First-principles data

hybrid DFT (HSE06) gives Zn$_{2}$Ti$_{3}$O$_{8}$ [P4$_{3}$32, cubic] a volume per atom of 11.3 Å³/atom.
DFT (r2SCAN) gives TiW3 [Immm] a volume per atom of 15.8 Å³/atom.
r²SCAN+rVV10 gives ZnSnSbAs [Cc, monoclinic] a volume per atom of 27.9 Å³/atom.
DFT (r2SCAN) predicts that Ce$_{4}$C$_{2}$Cl$_{5}$ [Immm, orthorhombic] has a volume per atom of 24.0 Å³/atom.
DFT (r2SCAN) gives delafossite AgAlO2 [R-3m] a volume per atom of 11.0 Å³/atom. When AgAlO2 (P63/mmc) is measured, the volume is 11.09 Å³/atom (diffraction).
r²SCAN+rVV10 gives LiBC [P63/mmc] a volume per atom of 7.5 Å³/atom.
DFT (r2SCAN) gives YCu$_{4}$Si$_{2}$ [P4$_{2}$/mnm, tetragonal] a volume per atom of 14.3 Å³/atom.
r²SCANh predicts that Be3N2 [P63/mmc] has a volume per atom of 6.7 Å³/atom. In experiments on Be3N2 (Ia-3), the volume is 6.75 Å³/atom (diffraction).
vdW-DF-cx predicts that BaSe$_{3}$ [P-42$_{1}$m, tetragonal] has a volume per atom of 27.2 Å³/atom. Experimentally, it has a volume of 28.15 Å³/atom (diffraction).
DFT (r2SCAN) gives Pt$_{2}$Au [P-3m1, trigonal] a volume per atom of 16.0 Å³/atom.
r²SCAN+rVV10 predicts that Pt$_{2}$SnBi$_{3}$ [R-3, rhombohedral] has a volume per atom of 24.9 Å³/atom.
r²SCAN+D4 predicts that Y$_{4}$As$_{3}$ [R-3m, rhombohedral] has a volume per atom of 26.6 Å³/atom.
DFT (r2SCAN) gives Y$_{2}$MgN [P6$_{3}$/mmc, hexagonal] a volume per atom of 22.1 Å³/atom.
r²SCANh gives defect chalcopyrite HgGa2Te4 [I-4] a volume per atom of 32.5 Å³/atom.
DFT (r2SCAN) gives ZrPdGe [Pnma, orthorhombic] a volume per atom of 17.1 Å³/atom.
DFT (r2SCAN) predicts that MnPd$_{5}$S [P4/mmm, tetragonal] has a volume per atom of 15.2 Å³/atom.
hybrid DFT (HSE06) gives AlSiCN [P3m1, trigonal] a volume per atom of 10.3 Å³/atom.
hybrid DFT (HSE06) gives B3 ZnO a volume per atom of 11.9 Å³/atom. When ZnO (P63mc) is measured, the volume is 11.80 Å³/atom (diffraction).
hybrid DFT (HSE06) predicts that Mg5SeS4 [I4/mmm] has a volume per atom of 18.1 Å³/atom.
r²SCAN+U predicts that orthorhombic Ca$_{3}$Mn$_{2}$O$_{7}$ [Cmc2$_{1}$, orthorhombic] has a volume per atom of 11.1 Å³/atom. When it is measured, the volume is 11.10 Å³/atom (298 K, diffraction).
DFT (r2SCAN) predicts that ZnBe$_{3}$Te$_{4}$ [R3m, rhombohedral] has a volume per atom of 24.1 Å³/atom.
r²SCAN+rVV10 predicts that Sr$_{2}$Au$_{9}$Zn$_{3}$ [C222, orthorhombic] has a volume per atom of 19.0 Å³/atom.
DFT (r2SCAN) predicts that MgPt$_{5}$Si [P4/mmm, tetragonal] has a volume per atom of 15.4 Å³/atom.
r²SCAN+rVV10 predicts that LaNbSi [P4/nmm, tetragonal] has a volume per atom of 23.1 Å³/atom.